When silver niobium oxide (Pm3̄m) (lattice parameters set to NaNbO₃ values) is calculated with PBEsol, the calculated energy band gap is 1.38 eV. Experimentally, unstrained AgNbO3 (phase not stated) has a band gap of 2.9 eV.

When orthorhombic perovskite barium titanium oxide is calculated with PET-OMat-S (machine-learned potential), the total energy with respect to the R3m structure is 0.50 meV atom⁻¹.

We ran PBEsol on beta-nickel monoaluminide and found that its density of states within about 0.2 eV of the Fermi energy is 0.411 states/eV per atom, its mean magnitude of the group velocity on the Fermi surface is 7.405 10⁵ m/s, its G_Hill is 79.06 GPa, its VRH Young's modulus is 205.8 GPa, its elastic stiffness constant C11 is 224.0 GPa and its elastic stiffness constant C12 is 147.8 GPa. Measurements on NiAl (Pm-3m) find a shear modulus of 70 GPa (single crystal, aggregate average of measured single-crystal constants), a Young's modulus of 188 GPa (B2, polycrystal, 298 K, stoichiometric), a C11 of 212 GPa and a C12 of 143.2 GPa (B2).

We ran SCAN on InGaAs2 (Aem2) and found that its volume per atom is 25.3 Å³/atom.

When a sheet of SnSSe is calculated with PBE, the calculated energy band gap is 0.96 eV.

We ran PBEsol on MnCoPt₃Pd₃ (P4̄m2) (under uniaxial strain of -2.4% in the [001] direction) and found that its net magnetization is 0.94 Bohr magnetons per atom.

When Y₃ScIn₄B₄N₁₂ (P3m1) is calculated with PBEsol, the volume per atom is 12.4 Å³/atom.

We ran PBE on MgZn₅O₆ (R3) ((0001)-plane biaxial strain: +2%) and found that its volume per atom is 12.6 Å³/atom.

When Cd₆SSe₅ (P2/m) is calculated with r2SCAN (remark: doubtful: so small a gap may close between the k-points), the calculated energy band gap is 0.09 eV.

We ran PBEsol+D3 on Al₄N₃P (P6̄m2) and found that its calculated energy band gap is 1.10 eV.

When a 2D sheet of TaWSe₄ (uniaxially strained in-plane by +0.5%, normal to a shortest lattice vector) is calculated with PW91, the electron work function is 5.31 eV.

When cadmium(II) telluride ((110)-plane biaxial strain: -1%) is calculated with GW (G₀W₀@PBE), the calculated energy band gap is 1.45 eV. Experimentally, unstrained CdTe (F-43m) has a band gap of 1.47 eV (300 K).

When ordered Sn₀.₂₅Si₀.₇₅C (P3m1) is calculated with PBEsol (remark: without LO-TO splitting), the ω_max(Γ) is 903 cm⁻¹.

When Cu₂InAlO₄ (P3̄m1) is calculated with r2SCAN+D3(BJ), the electron effective mass is 0.56 mₑ.

We ran PET-OMat-S (machine-learned potential) on Sr₂TiMnO₆ (P4/mmm) (remark: not the ground state) and found that its volume per atom is 12.0 Å³/atom.

When MgCdZn2S4 (P3m1) (-1% biaxial strain in the (0001) plane) is calculated with r2SCAN, the volume per atom is 21.5 Å³/atom.

We ran PBE on SnPbSi₂O₈ (Pmmm) and found that its formation energy from the elements is -1.61 eV atom⁻¹.

When Mg4Se3Te (Cm) is calculated with PBEsol, the formation energy from the elements is -1.11 eV atom⁻¹.

We ran CHGNet 0.3.0 (machine-learned potential) on Ca₂Mn₂N (P4/mmm) ((001)-plane biaxial strain: -0.5%) and found that its strain energy is 0.343 meV atom⁻¹ and its mean biaxial stress (tension positive) is -0.518 GPa.

When a 2D sheet of tin(II) selenide (lattice parameters set to GeSe values) is calculated with HSE03, the calculated minimum direct band gap is 1.559 eV.

We ran CHGNet 0.3.0+D3(BJ) (machine-learned potential) on WS2 (P63/mmc) (+1% biaxial strain in the (0001) plane) and found that its strain energy is 2.442 meV atom⁻¹ and its mean biaxial stress (tension positive) is 2.306 GPa.

We ran PBEsol on ordered GaSb₀.₅As₀.₅ (P3m1) (P3m1-ordered, unlike-pair fraction 50%) and found that its total energy with respect to the P3m1 configuration with 25% unlike-atom pairs is 2.724 meV atom⁻¹.

When BiAsSe₂Te (R3m) is calculated with PET-OMAD-S+D3(BJ) (machine-learned potential) (remark: without LO-TO splitting), the ω_max(Γ) is 204 cm⁻¹.

We ran r2SCAN on Na₂TaNbO₆ (Fm3̄m) (remark: doubtful) and found that its hole effective mass m_h* harmonically averaged over directions is 1.587 mₑ.